* WC-type niobium mononitride in No. 187: optB88-vdW cell volume per atom 11 Å3/atom; vs experimental value: volume = 10.44 Å³/atom (diffraction)
* α-manganese arsenide in No. 194: r²SCAN cell volume per atom 17 Å3/atom; vs experimental value: MnAs (Pnma): volume = 16.73 Å³/atom (diffraction)
* monoclinic Al₆AgTiMo in No. 3, at 7.5 GPa: EAM (force field) cell volume per atom 16 Å3/atom
* B2 FeCo in No. 221: GGA-PBE cell volume per atom 11 Å3/atom; vs experimental value: volume = 11.66 Å³/atom (diffraction)
* Ti2SiGe3 in C2, -0.5% uniaxial strain along [001]: r²SCAN cell volume per atom 15 Å3/atom
* trigonal Zn₃CdS₄ in No. 156: WC cell volume per atom 20 Å3/atom
* rhombohedral C₃Si₅ in No. 160: GFN1-xTB (tight binding) cell volume per atom 14 Å3/atom
* orthorhombic SnGeSi₂O₈ in No. 44, +1% uniaxial strain along [010]: PET-MAD-S 1.6 (machine-learned potential) cell volume per atom 9 Å3/atom